First-principles data

Task: estimate the DFT-PBEsol result for Ba2FeNbO6 (barium iron niobium oxide) (P4/mmm) (remark: not the ground state).
Answer: lattice constant a 3.984 Å, lattice constant c 8.203 Å, density 6.623 g/cm³ and mean distance to the nearest neighbour 2.132 Å

Task: estimate the DFT-PBEsol result for Mn4InAlB4 (manganese indium aluminum boride) (Cmmm).
Answer: lattice constant a 2.853 Å, lattice constant b 11.85 Å, lattice constant c 5.673 Å, density 7.011 g/cm³, mean distance to the nearest neighbour 2.022 Å and shortest distance from B to its first shell of neighbours 1.715 Å

Q: What does DFT (LDA) give for W6C5 (tungsten carbide) (C2/m) (+1.5% strain applied along the [100] axis)?
A: The lattice constant a is 5.326 Å, the lattice constant b is 9.054 Å, the lattice constant c is 5.209 Å, the density is 16.32 g/cm³, the mean distance to the nearest neighbour is 2.136 Å and the shortest distance from W to its first shell of neighbours is 2.113 Å.

Task: estimate the DFT-PBE result for GeSi5C6 (P3m1).
Answer: lattice constant a 3.122 Å, lattice constant c 15.32 Å, density 3.661 g/cm³, mean distance to the nearest neighbour 1.903 Å, shortest distance from C to its first shell of neighbours 1.883 Å and longest distance from C to its first shell of neighbours 2.004 Å

Task: estimate the DFT-PBE result for an isolated sheet of Mo2SSe3.
Answer: lattice constant a 3.283 Å, lattice constant b 5.683 Å, mean distance to the nearest neighbour 2.476 Å, height between the outermost atoms 3.392 Å, shortest distance from S to its first shell of neighbours 2.411 Å and longest distance from S to its first shell of neighbours 2.419 Å

Q: What does DFT-PBEsol give for zinc-blende InBi?
A: The lattice constant a is 6.702 Å, the density is 7.144 g/cm³, the mean distance to the nearest neighbour is 2.902 Å, the shortest distance from Bi to its first shell of neighbours is 2.902 Å and the longest distance from Bi to its first shell of neighbours is 2.902 Å.

Task: estimate the DFT-PBEsol result for the Cr-Fe-Cu-In compound CrFeCuIn (P4mm) (at 8 gigapascals) (remark: not the ground state).
Answer: lattice constant a 3.073 Å, lattice constant c 5.616 Å, density 8.964 g/cm³, mean distance to the nearest neighbour 2.495 Å, shortest distance from Cu to its first shell of neighbours 2.482 Å and longest distance from Cu to its first shell of neighbours 3.073 Å

Task: estimate the r2SCAN+D3(BJ) result for AlBN2 (Pmm2).
Answer: lattice constant a 2.751 Å, lattice constant b 6.814 Å, lattice constant c 9.928 Å, density 2.349 g/cm³, mean distance to the nearest neighbour 1.543 Å and shortest distance from N to its first shell of neighbours 1.417 Å

Task: estimate the DFT-PBEsol result for Hf2ZrO6 (hafnium zirconium oxide) (P-3m1).
Answer: lattice constant a 3.571 Å, lattice constant c 8.748 Å, density 9.353 g/cm³ and mean distance to the nearest neighbour 2.183 Å

Q: What does DFT-r2SCAN give for the Li-Ni-Cu-Sn compound LiNi3Cu3Sn (Amm2)?
A: The lattice constant a is 4.190 Å, the lattice constant b is 5.185 Å, the lattice constant c is 9.045 Å, the density is 8.322 g/cm³, the mean distance to the nearest neighbour is 2.510 Å and the shortest distance from Cu to its first shell of neighbours is 2.490 Å.

Q: What does DFT-r2SCAN give for Cs4Au6S5 (P31m) (at 0.5 GPa)?
A: The lattice constant a is 10.31 Å, the lattice constant c is 5.266 Å, the density is 6.418 g/cm³, the mean distance to the nearest neighbour is 2.636 Å, the shortest distance from Au to its first shell of neighbours is 2.310 Å and the longest distance from Au to its first shell of neighbours is 2.318 Å.
Measurements on Cs4Au6S5 (P31m) at ambient pressure find a = 10.243, c = 5.29 Å (diffraction).

Q: What does DFT-PBE give for SrTiO3 (strontium titanium oxide) (Amm2) (under biaxial strain of +1% in the (010) plane)?
A: The lattice constant a is 3.969 Å, the lattice constant b is 5.564 Å, the lattice constant c is 5.668 Å, the density is 4.868 g/cm³, the mean distance to the nearest neighbour is 2.062 Å and the shortest distance from Sr to its first shell of neighbours is 2.690 Å.
Measurements on unstrained SrTiO3 (Pm-3m) find a density of 5.13 g/cm³ (synthetic).

Q: What does DFT-PBEsol give for Hf2CN (C2/m)?
A: The lattice constant a is 10.68 Å, the lattice constant b is 3.222 Å, the lattice constant c is 9.136 Å, the density is 13.44 g/cm³, the mean distance to the nearest neighbour is 2.248 Å and the β of the conventional cell is 115.4 °.

Q: What does DFT-PBEsol give for BaSrTi2O6 (barium strontium titanium oxide) (Fm-3m) (-4.5% strain applied along the [111] axis)?
A: The lattice constant a is 7.828 Å, the density is 5.782 g/cm³, the mean distance to the nearest neighbour is 2.109 Å, the shortest distance from Sr to its first shell of neighbours is 2.715 Å, the longest distance from Sr to its first shell of neighbours is 2.819 Å and the mean transverse strain is 1.117 %.

Task: estimate the DFT-PBE result for CoNi4Si10 (cobalt nickel silicide) (R-3m) (+1.5% strain applied along the [0001] axis).
Answer: lattice constant a 3.818 Å, lattice constant c 47.61 Å, density 4.762 g/cm³, mean distance to the nearest neighbour 2.334 Å, shortest distance from Ni to its first shell of neighbours 2.338 Å and longest distance from Ni to its first shell of neighbours 2.416 Å

Q: What does DFT-PBE give for Pd2Ni3 (I4/mmm)?
A: The lattice constant a is 2.675 Å, the lattice constant c is 17.83 Å, the density is 10.12 g/cm³ and the mean distance to the nearest neighbour is 2.528 Å.

Q: What does DFT-PBE give for Hf2ZrCN2 (P3m1)?
A: The lattice constant a is 3.253 Å, the lattice constant c is 7.961 Å, the density is 11.12 g/cm³ and the mean distance to the nearest neighbour is 2.266 Å.

Task: estimate the PBE+D3(BJ) result for CuGaBr4 (copper gallium bromide) (C2/m) (-1% strain applied along the [010] axis) (remark: doubtful).
Answer: lattice constant a 12.46 Å and mean transverse strain 0.205 %

Q: What does DFT-PBEsol give for SbInNi2O6 (R3) (under biaxial strain of +1% in the (0001) plane)?
A: The lattice constant a is 5.256 Å, the lattice constant c is 13.82 Å, the density is 6.780 g/cm³, the mean distance to the nearest neighbour is 2.028 Å, the shortest distance from In to its first shell of neighbours is 2.120 Å and the longest distance from In to its first shell of neighbours is 2.276 Å.
As measured, unstrained SbInNi2O6 (trigonal corundum-related Ni3TeO6 type, R3) has a = 5.217, c = 14.017 Å (295 K, hexagonal setting, X-ray powder diffraction).

Q: What does DFT (LDA) give for Cu2SnS3 (copper tin sulfide) (Cc) (-1.6% strain applied along the [010] axis)?
A: The lattice constant a is 6.570 Å, the lattice constant b is 11.12 Å, the lattice constant c is 6.595 Å, the density is 5.026 g/cm³, the mean distance to the nearest neighbour is 2.265 Å and the shortest distance from Sn to its first shell of neighbours is 2.396 Å.
When Cu2SnS3 (Cc) is measured, a = 6.65, b = 11.53, c = 6.66 Å (powder, on the paper's own axes). When unstrained Cu2SnS3 (monoclinic, Cc) is measured, the density is 4.708 g/cm³ (single crystal, X-ray density).

Q: What does DFT-PBE give for ZnHfO3 (zinc hafnium oxide) (R3c) (under biaxial strain of -2% in the (11-20) plane)?
A: The lattice constant a is 5.272 Å, the lattice constant c is 14.17 Å, the density is 8.374 g/cm³, the mean distance to the nearest neighbour is 2.010 Å, the shortest distance from Hf to its first shell of neighbours is 2.042 Å and the longest distance from Hf to its first shell of neighbours is 2.137 Å.

Task: estimate the DFT-PBE result for LaVCuGe (lanthanum vanadium copper germanide) (Pnma).
Answer: lattice constant a 6.773 Å, lattice constant b 4.236 Å and lattice constant c 11.43 Å

Q: What does DFT-PBE give for Fe3Rh3AsP2 (Pm) (+2.25% strain applied along the [010] axis)?
A: The lattice constant a is 6.036 Å, the lattice constant b is 3.625 Å, the lattice constant c is 6.050 Å, the density is 8.640 g/cm³, the mean distance to the nearest neighbour is 2.321 Å and the shortest distance from As to its first shell of neighbours is 2.289 Å.

Task: estimate the PBE+U result for Ag6FeO4 (P63mc).
Answer: lattice constant a 8.551 Å and lattice constant c 5.299 Å